Formula  Symmetry  Case  expt.  Theory  Calculated direct band gap [eV]
W2MoO9  Cmmm  +3.6% biaxial strain in the (001) plane, other dimensions held  -  PBEsol  0.746
CuInP2Se6  -  sheet, +2% uniaxial strain along a shortest lattice vector  -  r2SCAN  0.808
4H-SiC  -  -  SiC (3C, F-43m): smallest direct gap 6.0 eV (298 K)  HSEsol  4.340
laurionite (HPbOCl)  -  shear strain of +4.5% between the [001] and [010] directions  -  HSE06@PBE  4.473
PtSe2  -  sheet  -  PW91  1.486
rhombohedral ordered In0.5Al0.5N  R-3m  under biaxial strain of -0.5% in the (0001) plane  In0.5Al0.5N (alloy, wurtzite, P63mc): optical gap 2.56 eV (film, sputtered on sapphire, degenerate n-type 10^20-10^21 cm-3, Burstein-Moss shifted)  HSE06@PBE  3.560
W2S3Se  -  sheet, +1% uniaxial strain along a shortest lattice vector  -  PBE0@PBE  3.050
monoclinic TaSbV2O10  Pm  -  -  LDA+U  1.829
tetragonal rubidium platinum chloride Rb2PtCl4  P4/mmm  -  -  PBE0@PBE  4.266
cubic beryllium sulfide BeS  F-43m  in the unit cell of BeSe  -  LDA (VWN)  4.163
cubic silver tantalum oxide AgTaO3  Pm-3m  under biaxial strain of -3% in the (001) plane, other dimensions fixed  -  GW (G0W0@PBE)  3.672
tetragonal hafnium zirconium titanium oxide Hf2ZrTiO8  P-42m  -  -  PBE  3.408
cubic perovskite PbZrO3  -  under 8 GPa  -  HSE06@PBE  3.495
Mg3CdGe2Si2N8  P1  -  -  PBEsol  2.808
cubic ordered AlSb0.75As0.25  P-43m  -  -  AM05  0.844
monoclinic zinc cadmium tin oxide ZnCdSn4O6  Cm  under biaxial strain of +1.5% in the (010) plane, other dimensions fixed  -  PBEsol+D3  1.358
rhombohedral ordered AlAs0.5Sb0.5  R3m  under biaxial strain of +0.75% in the (0001) plane  -  PW91  0.334
Al2BN3  P63mc  -  -  r2SCAN  5.136
cubic ordered Ti0.5Hf0.5O2  F-43m  under biaxial strain of -0.5% in the (001) plane  -  PBEsol+D3(BJ)+SOC  4.092
cubic cesium mercury sulfide Cs2HgS  Fm-3m  -  -  GW (G0W0@LDA)  3.029
Zn4Ta2O9  P-3c1  -1.5% biaxial strain in the (0001) plane  -  SCAN  3.730
zincblende GaN  -  under biaxial strain of -1.2% in the (110) plane  unstrained GaN (zincblende, F-43m): band gap 3.3 eV (0 K)  HSE06@PBE  3.106
epsilon-InSe  -  under biaxial strain of -2% in the (0001) plane  unstrained InSe (P-6m2): band gap 1.31 eV (4 K, near-band-edge photoluminescence peak)  B3PW91  1.757
tetragonal strontium hafnium lead oxide Sr2HfPbO6  I4/m  -  -  revTPSS  2.661
cubic rubidium fluoride RbF  Fm-3m  under uniaxial strain of -1% in the [110] direction  unstrained RbF (NaCl structure, Fm-3m): band gap 10.3 eV  GW (G0W0@PBE)  9.542
cubic NaCsGeCl6  F-43m  under biaxial strain of +1.6% in the (110) plane  -  vdW-DF-cx  1.450
1T-SnSe2  -  shear strain of +4.5% between the [1-100] and [11-20] directions  unstrained SnSe2 (P-3m1): smallest direct gap 1.62 eV (optical measurement)  GW (G0W0@PBE)  1.321
Li2TaNbS6  R3  -  -  HSE06@PBE  1.787
orthorhombic-I HfO2  Pbca  on the lattice of TiO2  unstrained HfO2 (phase not stated): smallest direct gap 5.9 eV  HSE06  5.350
B1 NaBr  -  under biaxial strain of -0.75% in the (111) plane  unstrained NaBr (Fm-3m): band gap 7.1 eV  GW (G0W0@PBE)  6.493
orthorhombic gold bismuth tin oxide AuBiSn2O6  Pmm2  -  -  HSE06@PBE  1.518
thortveitite-type Zn2P2O7  -  -  -  HSE06@PBE  6.113